Stillinger-Weber (force field) run on Hg₇S₂Se₂Te₃ [R3m] (remark: without LO-TO splitting) finished: ω_max(Γ) = 326 1/cm
evGW0@r2SCAN run on CsK₂Cu₃C₆ [C2/m] finished: calculated band gap Eg = 3.57 eV
LDA run on tetragonal dichromium boride finished: mean atomic volume = 8.9 A^3/atom [experiment: volume = 9.67 Å³/atom (diffraction)]
SevenNet-0 (machine-learned potential) run on Hf3SiO [Cmcm], +2.25% shear strain between [100] and [010] finished: strain-induced change in total energy = 2.175 meV atom⁻¹, shear stress σs = 1.941 GPa
GAM run on CuVF₆ [R3̄] (remark: doubtful) finished: hole effective mass (harmonic mean over directions) = 1.671 m0
WC run on NaHgTe [C2/m] finished: mean atomic volume = 31.4 A^3/atom
rVV10 run on C₂H₆Br₅SeTa [Cmc2₁], +0.8% (100) biaxial strain (remark: doubtful) finished: effective mass of electrons = 3.94 m0
r2SCAN run on AuCuZn₂ [Pmmn], -2.4% (001) biaxial strain finished: mean atomic volume = 14.0 A^3/atom [experiment: unstrained AuCuZn2 (Fm-3m): volume = 14.38 Å³/atom (diffraction)]
PBEsol run on CrRhGa [P3m1] (remark: doubtful) finished: polycrystalline transverse sound velocity = 2.688 km/s, Debye temperature derived from elastic moduli = 380.5 K
PBEsol run on Fe7Pt2Pd5 [P4/mmm], on the lattice of Fe7Pt2Ni5 finished: average distance from each atom to its closest neighbor = 2.535 Å, average of the 12 shortest interatomic distances from the Pd site = 2.544 Å
PET-OMat-S (machine-learned potential) run on NbSi [Cmmm] finished: E_f = -0.31 eV atom⁻¹
r2SCAN+rVV10 run on MoMnCu₆ [P6̄m2] (remark: not the ground state) finished: calculated band gap Eg = 0.00 eV